Calculated properties

compound; space group; case; method; remark; result; observed
monoclinic Ga4SiO8; C2/m, no. 12; -; an optimally tuned hybrid (PBE-based); -; "tuned short-range Fock exchange fraction α 29.5 %; second central moment of the Wannier function used in the tuning procedure 0.92 Å²"; -
Al2Sn(BO3)2F2; I41/amd; (100) surface; r2SCAN meta-GGA; -; surface energy per unit area 1.0 J m-2; -
trechmannite AgAsS2; -; -; r2SCAN, averaged at 300 K, over all directions; -; average hole effective mass 1.90 m₀; -
hexagonal Tl3SbO4; P63, no. 173; neutral vacancy on the O sublattice, under oxygen-rich conditions; r2SCAN+rVV10; -; formation energy E_f 1.7 eV; -
tetragonal CaAl2SiN4; I-42m, no. 121; -; a calculation of effective masses (r2SCAN on HSE06's structure, without spin-orbit coupling); -; "energy of the lowest opposite-spin conduction state above the conduction band minimum 0.00 eV; CB to CB+1 separation ΔE at the CBM k-point 0.40 eV; smallest separation ΔE_min to the next band for near-edge hole states 0.29 eV; effective hole mass mh* along the direction of smallest mass 2.52 m₀; effective hole mass mh* along the direction of largest mass 2.55 m₀; magnitude of the exchange splitting of the valence band edge 0.00 eV"; -
LiGe3AsTe5; Cm; -; HSE06 hybrid DFT; -; theoretical band gap 0.6 eV; -
GdSbBr6; C2; -; r2SCAN+rVV10; -; formation energy from the elements -1.4 eV/atom; -
Ca3Al3NbSi2O14; P321; -; r2SCAN meta-GGA; -; formation energy from the elements -3.3 eV/atom; -
rhombohedral La2SnAs; R-3m, no. 166; -; r2SCAN meta-GGA; -; magnetic moment per atom 0.0 μ_B/atom; -
Ti2IrGa3; P63/mmc; (21-30) surface; r2SCAN meta-GGA; -; surface energy per unit area 1.5 J m-2; -
orthorhombic LiPd3Si2(121) surface; Imm2, no. 44; -; r2SCAN meta-GGA; -; surface energy per unit area 1.3 J m-2; -
cubic Nb3Sb2Te5; Pm-3m, no. 221; -; r2SCANh; -; magnetic moment per atom 0.0 μ_B/atom; -
orthorhombic ordered InAs0.75P0.25; Pmm2, no. 25; Mg interstitial defect; r2SCAN+rVV10; -; "effective volume of one added magnesium atom 30.7 Å³; change in total magnetization of the cell upon insertion of one Mg atom 0.00 μ_B"; -
tetragonal Zr5BN4; I4/m, no. 87; dilute solid solution of rhodium; r2SCAN meta-GGA; -; "dissolution energy of rhodium 1.68 eV; dissolution energy of rhodium at saturation 3.08 eV; Rh-induced volume change per dopant atom 9.8 Å³"; -
cubic Gd3Ni6Sn2; Im-3m, no. 229; -; r2SCAN meta-GGA; -; formation energy from the elements -0.4 eV/atom; -
rhombohedral Li2CuAl2(01-18) surface; R-3m, no. 166; -; r2SCAN meta-GGA; -; surface energy per unit area 1.0 J m-2; -
orthorhombic LiSc(CN2)2; Pbcn, no. 60; -; HSE06 hybrid DFT; -; theoretical band gap 4.1 eV; -
neighborite (NaMgF3); -; -; r2SCAN meta-GGA; -; compression modulus 78 GPa; bulk modulus 75.6 GPa (single crystal, Brillouin scattering)
triclinic Ca32HfTi7N32(1-11) surface; P1, no. 1; -; r2SCAN meta-GGA; may be polar; surface energy per unit area 1.3 J m-2; -
tetragonal Fe5Ni2; I4/mmm, no. 139; -; r2SCAN meta-GGA; -; atomic volume 12 A^3/atom; -
Sn3WO6; C2/c; -; r2SCAN+rVV10; -; magnetic moment per atom 0.0 μ_B/atom; -
triclinic Ag2HgSnSeS3; P1, no. 1; -; r2SCAN+rVV10; -; formation energy from the elements -0.3 eV/atom; -
orthorhombic Gd2WO6; P212121, no. 19; -; r2SCAN meta-GGA; without LO-TO splitting; top zone-centre optical mode 834 cm⁻¹; -
NaAl5Ti2O12; Pbam; -; the study of doping limits (r2SCAN, against HSE06's band edges); -; "depth of the n-type pinning level below the bottom of the conduction band 0.27 eV; p-type Fermi level limit above Ev 1.75 eV"; -